Calculated properties

Formula	Symmetry	System	Method	Remark	Average volume per atom [Å3/atom]	expt.
monoclinic Mo₁₂Pt₂AgAl	P2/m	-2% isotropic strain within the (010) plane	SCAN	-	14.9	-
hexagonal ordered W₀.₇₅Mo₀.₂₅Se₂	P6̄m2	-	r2SCAN+rVV10	-	20.7	-
Ge2Si	Imm2	-	LDA	-	21.0	-
rhombohedral ordered Sn₀.₂₅Si₀.₂₅Ge₀.₅	R3m	ε_[0001] = -0.8%, uniaxial	PET-MAD-S 1.6 (machine-learned potential)	-	24.9	-
ZnHgSe2	P-4m2	-	r²SCAN	-	26.0	-
rhombohedral La₂Au₄AgPb	R3̄m	-	PBE	-	23.9	-
tetragonal SmPd₂Ga₂	I4/mmm	-	LDA	-	17.8	volume = 18.52 Å³/atom (298 K, diffraction)
monoclinic PtCuAl₂	P2/m	-	EAM (force field)	doubtful: it relaxed to a cell whose proportions differ from the given one's by over 8%	14.3	-
Pb7SSe3Te3	Cm	-	GFN1-xTB (tight binding)	-	27.3	-
hexagonal Pt₆TiSi₂	P6̄	-	r²SCAN	-	15.0	-
WCoCuAl	Pmm2	-	EAM (force field)	doubtful: it relaxed to a cell whose proportions differ from the given one's by over 8%	13.9	-
CuPt7	Fm-3m	-	PET-OMAD-S (machine-learned potential)	-	14.6	volume = 14.77 Å³/atom (diffraction)
rock-salt PbTe	-	-	SevenNet-0 (machine-learned potential)	-	35.4	volume = 33.73 Å³/atom (diffraction)
HfSnS4	P-3m1	+2.4% biaxial strain in the (0001) plane	PBE+D3(BJ)	-	22.9	-
tetragonal YNi₂Si₂	I4/mmm	-	r2SCAN+rVV10	-	14.7	volume = 14.97 Å³/atom (diffraction)
cubic MnIn₄	Im3̄m	-	LDA	-	21.9	-